DFT results

Formula	Symmetry	System	Method	Remark	Result	experimental value
ordered Mg₀.₇₅Zn₀.₂₅O	Pm	-	r²SCAN	-	calculated minimum direct band gap 3.188 eV	-
SrSF	C2/m	-	HSEsol+SOC	-	calculated energy gap 3.9 eV	-
stannite Cu2HgGeS4	I-42m	+3.38% shear strain between [001] and [110]	optPBE-vdW	without LO-TO splitting	highest Γ-point phonon frequency 343 cm-1	-
PbGeAs₂	I4̄2d	-	MS1	-	formation energy per atom 0.1 eV per atom	-
ordered Si₀.₅Ge₀.₃Sn₀.₂	R3m	under an applied pressure of 4 GPa	rVV10	-	mean atomic volume 23 A^3/atom	-
TeO3	R-3c	-	TM	-	calculated energy gap 1.6 eV	band gap = 3.25 eV (VF3-type rhombohedral (phase I, beta-TeO3), powder)
Cd₃Te₂Cl₂	I2₁3	fixed Hg₃Te₂Cl₂ cell	PBEsol	-	calculated energy gap 1.6 eV	-
La₂YO₃	P3̄m1	-	LDA	-	formation energy per atom -3.3 eV per atom	-